First-principles data

HSE06 gives monoclinic B<sub>5</sub>N<sub>3</sub>As<sub>2</sub> (space group Cm) a computed width of the largest electronic gap close to E<sub>F</sub> of 0.728 eV and a computed electronic gap between occupied and empty levels of 0.728 eV.
BEEF-vdW gives an Al-on-Ni substitution (Al<sub>Ni</sub>) in rhombohedral Sr<sub>3</sub>NiIrO<sub>6</sub> (space group R-3c) (1 in every 4 substituted) (remark: doubtful: the moment doesn't fit the electron count, so bands are partly filled on this k-mesh) a computed width of the largest electronic gap close to E<sub>F</sub> of 0.518 eV and a computed electronic gap between occupied and empty levels of 0.000 eV.
DSH predicts that CsCdN3O6 (space group R3) has a computed width of the largest electronic gap close to E<sub>F</sub> of 6.973 eV and a computed electronic gap between occupied and empty levels of 6.973 eV.
HSE06 predicts that a neutral Sn-on-I antisite (4-fold site) in HgTl2SnI4 (space group C2/m) (24-atom cell) (remark: doubtful) has a computed width of the largest electronic gap close to E<sub>F</sub> of 0.808 eV, a computed electronic gap between occupied and empty levels of 0.000 eV, a cell spin magnetic moment of 0.500 μ_B and a highest spin magnetic moment among all atomic sites of 0.139 μ_B.
DD-r²SCANH predicts that a neutral C vacancy (V<sub>C</sub>) in monoclinic CsBC<sub>4</sub>N<sub>4</sub> (space group C2/c) (40-atom simulation cell) has a computed width of the largest electronic gap close to E<sub>F</sub> of 8.945 eV, a computed electronic gap between occupied and empty levels of 8.945 eV, a cell spin magnetic moment of 2 μ_B and a highest spin magnetic moment among all atomic sites of 1.294 μ_B.
HISS gives a neutral B vacancy (V<sub>B</sub>) in rhombohedral PbB<sub>2</sub>ZrO<sub>6</sub> (space group R-3) (30-atom simulation cell) a computed width of the largest electronic gap close to E<sub>F</sub> of 3.464 eV, a computed electronic gap between occupied and empty levels of 1.358 eV, a cell spin magnetic moment of 1 μ_B and a highest spin magnetic moment among all atomic sites of 0.303 μ_B.
r2SCAN predicts that neutral interstitial O (O<sub>i</sub>) in rhombohedral Li<sub>4</sub>ZnN<sub>2</sub> (space group R-3m) (28-atom simulation cell) has a computed width of the largest electronic gap close to E<sub>F</sub> of 1.331 eV and a computed electronic gap between occupied and empty levels of 1.331 eV.
HSE06 gives a P-on-Ge substitution (P<sub>Ge</sub>) in ilmenite-type zinc metagermanate (1 in every 8 substituted) a computed width of the largest electronic gap close to E<sub>F</sub> of 4.056 eV and a computed electronic gap between occupied and empty levels of 0.000 eV.
HSE06 gives an Ag-on-Al substitution (Ag<sub>Al</sub>) (4-fold site) in mullite-type Bi<sub>2</sub>Al<sub>4</sub>O<sub>9</sub> (1 in every 8 substituted) a computed width of the largest electronic gap close to E<sub>F</sub> of 2.458 eV and a computed electronic gap between occupied and empty levels of 1.330 eV.
AM05 gives tetragonal InGa<sub>3</sub>P<sub>2</sub>As<sub>2</sub> (space group P-4m2) a computed width of the largest electronic gap close to E<sub>F</sub> of 0.650 eV and a computed electronic gap between occupied and empty levels of 0.650 eV.
vdW-DF2 predicts that a neutral Zn antisite on the Mg site (Zn<sub>Mg</sub>) (site 3 of 3) in trigonal Mg<sub>3</sub>Cd<sub>2</sub>Zn<sub>3</sub>O<sub>8</sub> (space group P3m1) (48-atom simulation cell) has a computed width of the largest electronic gap close to E<sub>F</sub> of 0.718 eV and a computed electronic gap between occupied and empty levels of 0.718 eV.
HSE06 gives a Te-on-Br substitution (Te<sub>Br</sub>) in orthorhombic BaHOBr (space group Pnma) (1 in every 8 substituted) a computed width of the largest electronic gap close to E<sub>F</sub> of 2.861 eV, a computed electronic gap between occupied and empty levels of 1.425 eV, a cell spin magnetic moment of 1 μ_B and a highest spin magnetic moment among all atomic sites of 0.595 μ_B.
GW (G₀W₀@PBEsol) gives a Be-on-Sn substitution (Be<sub>Sn</sub>) (site 2 of 2) in rhombohedral tin disulfide (SnS<sub>2</sub>) (space group R-3m) (1 in every 12 substituted) a computed width of the largest electronic gap close to E<sub>F</sub> of 1.855 eV and a computed electronic gap between occupied and empty levels of 1.855 eV. As measured, undoped SnS2 (hexagonal, P-3m1) has a band gap of 2.22 eV (300 K).
r²SCAN+D3(BJ) predicts that MgCd6SeTe6 (space group R3m) has a computed width of the largest electronic gap close to E<sub>F</sub> of 1.280 eV and a computed electronic gap between occupied and empty levels of 1.280 eV.
TPSS predicts that tavorite-type FeSO<sub>4</sub>F (space group C2/c) (remark: not the ground state) has a computed width of the largest electronic gap close to E<sub>F</sub> of 0.614 eV and a computed electronic gap between occupied and empty levels of 0.614 eV.
PBEsol+U gives a H-on-O substitution (H<sub>O</sub>) (site 1 of 4) in beta-barium orthotitanate (1 in every 16 substituted) a computed width of the largest electronic gap close to E<sub>F</sub> of 2.959 eV and a computed electronic gap between occupied and empty levels of 0.989 eV.
DD-r²SCANH gives a neutral Mg vacancy (V<sub>Mg</sub>) (site 2 of 2) in rhombohedral Mg<sub>2</sub>ScSbO<sub>6</sub> (space group R3) (40-atom simulation cell) a computed width of the largest electronic gap close to E<sub>F</sub> of 4.715 eV, a computed electronic gap between occupied and empty levels of 1.118 eV, a cell spin magnetic moment of 2 μ_B and a highest spin magnetic moment among all atomic sites of 0.331 μ_B.
HSE12 gives chalcopyrite ZnSiAs2 (space group I-42d) a computed width of the largest electronic gap close to E<sub>F</sub> of 1.984 eV and a computed electronic gap between occupied and empty levels of 1.984 eV. In the lab, ZnSiAs2 (I-42d) shows a band gap of 1.74 eV.
HSE06 predicts that La2CoAlO6 (space group R-3) (remark: doubtful: the cells may be in different spin or electronic states, so their differences needn't come from the stated change) has a computed width of the largest electronic gap close to E<sub>F</sub> of 3.945 eV.
r2SCAN predicts that a P-on-O substitution (P<sub>O</sub>) in orthorhombic lithium oxide (Li<sub>2</sub>O) (space group Pnma) (6.25% P-doped) has a computed width of the largest electronic gap close to E<sub>F</sub> of 4.090 eV and a computed electronic gap between occupied and empty levels of 0.903 eV. In the lab, undoped Li2O (Fm-3m) shows an optical gap of 6.6 eV (optical absorption).
B3PW91 predicts that orthorhombic cesium tetrafluoroborate (CsBF<sub>4</sub>) (space group Pnma) has a computed width of the largest electronic gap close to E<sub>F</sub> of 10.49 eV and a computed electronic gap between occupied and empty levels of 10.49 eV.
rVV10 gives a Sb-on-Te substitution (Sb<sub>Te</sub>) (site 3 of 5) in trigonal W<sub>4</sub>Se<sub>3</sub>Te<sub>5</sub> (space group P3m1) (1 in every 15 substituted) (remark: doubtful) a computed width of the largest electronic gap close to E<sub>F</sub> of 0.466 eV.
HSE06 predicts that an In-on-Si substitution (In<sub>Si</sub>) (site 1 of 2) in monoclinic GeSi<sub>2</sub>N<sub>4</sub> (space group P2<sub>1</sub>/m) (1 in every 8 substituted) has a computed width of the largest electronic gap close to E<sub>F</sub> of 3.874 eV, a cell spin magnetic moment of 1 μ_B and a highest spin magnetic moment among all atomic sites of 0.270 μ_B.
PBE0-1/3 gives RbMgCrF6 (space group P312) a computed width of the largest electronic gap close to E<sub>F</sub> of 8.233 eV, a computed electronic gap between occupied and empty levels of 8.233 eV and a highest spin magnetic moment among all atomic sites of 2.603 μ_B.
HSE12 gives monoclinic Ga<sub>5</sub>Al<sub>2</sub>As<sub>6</sub>Sb (space group Cm) a computed width of the largest electronic gap close to E<sub>F</sub> of 0.907 eV and a computed electronic gap between occupied and empty levels of 0.907 eV.
DD-r²SCANH predicts that a neutral As antisite on the In site (As<sub>In</sub>) in orthorhombic InGa<sub>2</sub>AlAs<sub>4</sub> (space group Pmm2) (32-atom simulation cell) has a computed width of the largest electronic gap close to E<sub>F</sub> of 0.589 eV and a computed electronic gap between occupied and empty levels of 0.589 eV.
HSE06 gives an Ag-on-Ge substitution (Ag<sub>Ge</sub>) in cubic bismuth germanate (Bi<sub>4</sub>Ge<sub>3</sub>O<sub>12</sub>) (space group I-43d) (1 in every 6 substituted) a computed width of the largest electronic gap close to E<sub>F</sub> of 2.704 eV, a computed electronic gap between occupied and empty levels of 0.000 eV, a cell spin magnetic moment of 1 μ_B and a highest spin magnetic moment among all atomic sites of 0.077 μ_B. As measured, undoped Bi4Ge3O12 (eulytite, I-43d) has a band gap of 4.1 eV (298 K, approximate value).
HSE06 gives orthorhombic Cd<sub>4</sub>STe<sub>3</sub> (space group Amm2) a computed width of the largest electronic gap close to E<sub>F</sub> of 1.070 eV and a computed electronic gap between occupied and empty levels of 1.070 eV.
PBEsol predicts that an I-on-Te substitution (I<sub>Te</sub>) in orthorhombic Cd<sub>3</sub>S<sub>2</sub>Te (space group Fdd2) (1 in every 4 substituted) has a computed width of the largest electronic gap close to E<sub>F</sub> of 0.551 eV and a computed electronic gap between occupied and empty levels of 0.000 eV.
HLE16 gives Ga substituting for Al in Ca4Al6O13 (space group I-43m) (1 in 12) a computed width of the largest electronic gap close to E<sub>F</sub> of 5.846 eV and a computed electronic gap between occupied and empty levels of 5.846 eV.
AM05 gives a Co-on-Fe substitution (Co<sub>Fe</sub>) in tetragonal iron trigallide (FeGa<sub>3</sub>) (space group P4<sub>2</sub>/mnm) (1 in every 8 substituted) (remark: doubtful: the moment doesn't fit the electron count, so bands are partly filled on this k-mesh) a computed width of the largest electronic gap close to E<sub>F</sub> of 0.267 eV and a computed electronic gap between occupied and empty levels of 0.000 eV.
HSE06 gives orthorhombic Cu<sub>2</sub>SiO<sub>3</sub> (space group Cmc2<sub>1</sub>) a computed width of the largest electronic gap close to E<sub>F</sub> of 2.969 eV and a computed electronic gap between occupied and empty levels of 2.969 eV.